In the lab, unstrained FeB (Pnma) shows an ordered moment of 1.1 μB (for Fe, 4 K, magnetisation). BLYP predicts that β-iron monoboride ((001) in-plane biaxial strain of +0.8%) has a DOS within ~0.2 eV of EF of 0.811 states/eV per atom, a spin polarization around the Fermi energy of -75.22 % and a maximum local spin moment of 1.194 μB.
MACE-MPA-0 (machine-learned potential) gives CoPd (R-3m) (+1.5% biaxial strain in the (10-10) plane) an E_strain of 5.709 meV per atom and a mean in-plane normal stress in the tension-positive convention of 4.403 GPa.
revPBE predicts that Cd2OSe (No. 166) has a computed Eg of 0.00 eV.
DFT (PBE) predicts that Ga7P4Sb3 (No. 8) (ordered Cm structure with 52% unlike-atom pairs) has a mean atomic volume of 24.4 Å^3/atom.
Experimentally, MgZnO2 (alloy, P63mc) has a band gap of 4.5 eV (film). HSE06@PBE predicts that MgZnO2 (Pmn21) (+1% biaxial strain in the (001) plane, other dimensions held) has a computed smallest direct gap of 3.451 eV.
MACE-MPA-0 (machine-learned potential) predicts that Os6Al2C (P4/mmm) has a lowest optical phonon frequency at Γ (imaginary shown as negative) of -62.75 1/cm.
DFT (PBEsol) predicts that Ru2FeNi intermetallic (No. 12) has a lattice parameter along the a axis of 8.425 Å, a lattice parameter b of 2.592 Å, a lattice constant c of 4.520 Å, a ρ of 10.83 g/cm3, a nearest-neighbor distance averaged over all atoms of 2.542 Å and an interaxial angle β in the conventional cell of 100.2 °.
Experimentally, AuZn (Pm-3m) has a volume of 16.23 Å³/atom (diffraction). DFT (PBEsol) gives B2 AuZn a mean atomic volume of 15.3 Å^3/atom.
revPBE predicts that Ru3PtPdNi (Pmm2) (on the lattice of Fe3PtPdNi) has a DOS within ~0.2 eV of EF of 1.380 states/eV per atom.
When Pd2Si (P-62m) is measured, the volume is 13.94 Å³/atom (diffraction). DFT (PBEsol) predicts that Fe2P-type palladium silicide has a mean atomic volume of 13.9 Å^3/atom.
DFT (PBE) predicts that CsInCl2 (Cmcm) has a mean atomic volume of 37.9 Å^3/atom.
r2SCAN+SOC gives a sheet of GeSb2Se2Te2 (+0.75% uniaxial strain along a shortest lattice vector) (remark: doubtful) an ionization energy of 6.00 eV.
DFT (PBEsol) predicts that Pb3SnSeTe3 (No. 123) (remark: without LO-TO splitting) has a maximum zone-center phonon frequency (no LO-TO splitting) of 118 1/cm.
DFT (PBE) gives niobium nickel phosphide (Nb4Ni3P8) (No. 115) a ρ of 6.253 g/cm3, a nearest-neighbor distance averaged over all atoms of 2.397 Å, a lattice parameter along the a axis of 3.498 Å, a lattice constant c of 17.26 Å and a d_avg (Nb site to first-shell neighbours) of 2.728 Å.
DFT (PBEsol) predicts that ordered In0.75Ga0.25As0.5Sb0.5 (No. 160) (remark: doubtful: it includes the strain energy of another functional's geometry) has a formation energy of -0.12 eV atom⁻¹.
Stillinger-Weber (force field) gives wurtzite zinc selenide (No. 186) ((0001) in-plane biaxial strain of -1%) an E_strain of 1.579 meV per atom and a mean in-plane normal stress in the tension-positive convention of -1.107 GPa.
HSE06@PBE predicts that a freestanding sheet of molybdenum trioxide (biaxial strain ε∥ = +1%) has a computed smallest direct gap of 4.321 eV.
DFT (PBEsol) gives CdMn2Te3 (P-3m1) a magnetic moment of 0.00 μB per atom.
DFT-LDA predicts that a sheet of MnPTe3 has a magnetic moment of 0.31 μB per atom.
DFT (PBEsol) predicts that iron palladium (No. 194) ((0001) in-plane biaxial strain of +1%) (remark: doubtful) has an E_strain of 2.762 meV per atom.
r2SCAN meta-GGA gives ordered CdS0.25Se0.5Te0.25 (No. 156) a mean atomic volume of 29.6 Å^3/atom.
In the lab, unstrained AgCl (Fm-3m) shows a static permittivity of 12.3 (at 2 MHz). DFT (PBE) predicts that chlorargyrite (silver chloride) ((111) in-plane biaxial strain of -2%) has a low-frequency dielectric constant of 14.6.
DFT (PBE) gives silver iodide (Ag2I3) (No. 167) a formation energy of -0.30 eV atom⁻¹.
HSE06 hybrid DFT gives a freestanding sheet of bismuth bromide an EA of 4.20 eV.